According to GGA-PBEsol, Sc2Te2Se (Cc, #9) (under +3% shear between [010] and [001]) has a softest optical mode frequency at q = 0 (negative if unstable) of 54.19 cm-1.
At the PET-OMat-S (machine-learned potential) level, SiCN2 (Pmn2_1, #31) shows a transverse elastic wave velocity in the polycrystal of 7.235 km/s and a Debye temperature derived from elastic moduli of 1140 K.
According to GGA-PBEsol, Al2AsSb (R3m) has a CBM effective mass of 0.10 m₀.
According to GGA-PBEsol, AlSc2K3Sb3H3 (R3, #146) has a VRH shear modulus G of 7.79 GPa, a polycrystalline Young's modulus (Hill) of 20.77 GPa, an elastic stiffness c11 of 43.42 GPa, an elastic stiffness c12 of 26.92 GPa and an elastic stiffness c13 of 15.17 GPa.
At the LDA level, B1 calcium selenide (uniaxial [111] strain of +0.5%) shows a V/N of 24 Å3/atom.
According to PET-MAD-S 1.6+D3(BJ) (machine-learned potential), ZnAl2Se4 (I-42m) has a V/N of 24 Å3/atom. In the lab, ZnAl2Se4 (I-4) shows a volume of 23.58 Å³/atom (diffraction).
At the WC level, AuCu (P6/mmm, #191) shows an average DOS within approximately ±0.2 eV of the Fermi level of 0.328 states/eV per atom.
According to rSCAN, LiNbO3-type zinc metastannate has a calculated direct band gap of 2.009 eV. As measured, it has a band gap of 3.4 eV.
According to r²SCAN, fergusonite lutetium tantalate (C2/c, #15) (-2.4% biaxial strain parallel to (001)) has a ΔE vs. the undeformed cell of 12.21 meV atom⁻¹ and a mean in-plane stress σ_∥ (positive = tensile) of -7.151 GPa.
At the r²SCAN level, Mo2VHf2 (R-3m, #166) (uniaxial [11-20] strain of +3.6%) shows an average DOS within approximately ±0.2 eV of the Fermi level of 1.025 states/eV per atom, a ΔE vs. the undeformed cell of 7.849 meV atom⁻¹ and a uniaxial stress (+ tensile, − compressive) of 4.186 GPa.
At the r2SCAN+D3(BJ) level, Hf3S2Se2Te2 (P3m1, #156) shows a V/N of 26 Å3/atom.
According to LDA, NiAsSe (Pmn2_1, #31) (remark: without LO-TO splitting) has a highest Γ-point phonon frequency of 276 cm-1.
According to rVV10, YZnAsS (R-3m) has an E_form of -1.2 eV per atom.
According to optB88-vdW, ordered Ba0.5Ca0.5Ga2O4 (Imm2, #44) (at a pressure of 15 GPa) has a calculated E_gap of 3.6 eV.
According to GGA-PBEsol, Ni3Nb2Mg (P4/mmm, #123) (+1.6% biaxial strain parallel to (001)) has an average DOS within approximately ±0.2 eV of the Fermi level of 0.780 states/eV per atom, a ΔE vs. the undeformed cell of 4.962 meV atom⁻¹ and a mean in-plane stress σ_∥ (positive = tensile) of 3.205 GPa.
According to HSE, Li2SnO3 (Cmmm) (+1.2% uniaxial strain along [100]) (remark: without LO-TO splitting) has a highest Γ-point phonon frequency of 643 cm-1.